With r2SCAN, we obtain for pyrochlore Y2Hf2O7 [Fd-3m] a minimum directional electron effective mass of 0.72 m₀, a largest principal value of the conduction-band effective mass tensor of 0.72 m₀, an energy separation to the next conduction band at the CBM of 1.75 eV, a minimum energy separation to the next conduction band for states near the CBM of 1.59 eV, an energy separation between the CBM and the opposite-spin conduction band edge of 0.00 eV and a minimum eigenvalue of the hole effective-mass tensor of 1.38 m₀.
With a calculation of effective masses (r2SCAN on HSE06+D3's structure, without spin-orbit coupling), we obtain for ottemannite Sn2S3 [Pnma, #62] a minimum directional electron effective mass of 0.36 m₀, a largest principal value of the conduction-band effective mass tensor of 1.81 m₀, an electron effective mass for density of states calculations of 2.81 m₀, an energy separation to the next conduction band at the CBM of 0.00 eV, a minimum energy separation to the next conduction band for states near the CBM of 0.00 eV and an energy separation between the CBM and the opposite-spin conduction band edge of 0.00 eV.
With r2SCAN, we obtain for AlAsO4 [I-4] a minimum directional electron effective mass of 0.54 m₀, a largest principal value of the conduction-band effective mass tensor of 0.58 m₀, an energy separation to the next conduction band at the CBM of 3.92 eV, a minimum energy separation to the next conduction band for states near the CBM of 3.84 eV, an energy separation between the CBM and the opposite-spin conduction band edge of 0.00 eV and a minimum eigenvalue of the hole effective-mass tensor of 14.23 m₀.
With r2SCAN, we obtain for CoAsS [P213] a minimum directional electron effective mass of 2.92 m₀, a largest principal value of the conduction-band effective mass tensor of 2.92 m₀, an energy separation to the next conduction band at the CBM of 0.05 eV, a minimum energy separation to the next conduction band for states near the CBM of 0.00 eV, an energy separation between the CBM and the opposite-spin conduction band edge of 0.00 eV and a minimum eigenvalue of the hole effective-mass tensor of 0.57 m₀.
With r2SCAN+rVV10, we obtain for luzonite-type In3GaAs4 [P-43m, #215] a minimum directional electron effective mass of 0.03 m₀, a largest principal value of the conduction-band effective mass tensor of 0.03 m₀, an energy separation to the next conduction band at the CBM of 1.54 eV, a minimum energy separation to the next conduction band for states near the CBM of 1.44 eV, an energy separation between the CBM and the opposite-spin conduction band edge of 0.00 eV and a minimum eigenvalue of the hole effective-mass tensor of 0.45 m₀. As measured, In3GaAs4 (alloy, F-43m) has an electron mass of 0.038 m_e (30 nm, 1.8 K, far-infrared cyclotron resonance).
Calculations on AgZnInSe3 [C2221, #20] with r2SCAN+rVV10 yield a minimum directional electron effective mass of 0.09 m₀, a largest principal value of the conduction-band effective mass tensor of 0.10 m₀, an energy separation to the next conduction band at the CBM of 2.17 eV, a minimum energy separation to the next conduction band for states near the CBM of 2.06 eV, an energy separation between the CBM and the opposite-spin conduction band edge of 0.00 eV and a minimum eigenvalue of the hole effective-mass tensor of 0.55 m₀.
Calculations on Ga2Se5 [C2/c, #15] with r2SCAN yield a minimum directional electron effective mass of 0.24 m₀, a largest principal value of the conduction-band effective mass tensor of 6.62 m₀, an energy separation to the next conduction band at the CBM of 0.01 eV, a minimum energy separation to the next conduction band for states near the CBM of 0.00 eV, an energy separation between the CBM and the opposite-spin conduction band edge of 0.00 eV and a minimum eigenvalue of the hole effective-mass tensor of 0.58 m₀.
Calculations on Cs5Te3 [I4/m, #87] with r2SCAN yield a minimum directional electron effective mass of 0.17 m₀, an energy separation to the next conduction band at the CBM of 2.65 eV, a minimum energy separation to the next conduction band for states near the CBM of 2.37 eV, an energy separation between the CBM and the opposite-spin conduction band edge of 0.00 eV, a minimum eigenvalue of the hole effective-mass tensor of 4.93 m₀ and a mh* along the heaviest direction of 17.45 m₀.
With a calculation of effective masses (r2SCAN on HSE06's structure, without spin-orbit coupling), we obtain for Sr3Sc4O9 [R3, #146] a minimum directional electron effective mass of 1.97 m₀, a largest principal value of the conduction-band effective mass tensor of 2.28 m₀, an electron effective mass for density of states calculations of 2.35 m₀, an energy separation to the next conduction band at the CBM of 0.59 eV, a minimum energy separation to the next conduction band for states near the CBM of 0.51 eV and an energy separation between the CBM and the opposite-spin conduction band edge of 0.00 eV.
Calculations on zinc-blende MgSe [F-43m, #216] with r2SCAN yield a minimum directional electron effective mass of 0.22 m₀, a largest principal value of the conduction-band effective mass tensor of 0.22 m₀, an energy separation to the next conduction band at the CBM of 4.46 eV, a minimum energy separation to the next conduction band for states near the CBM of 4.29 eV, an energy separation between the CBM and the opposite-spin conduction band edge of 0.00 eV and a minimum eigenvalue of the hole effective-mass tensor of 1.31 m₀.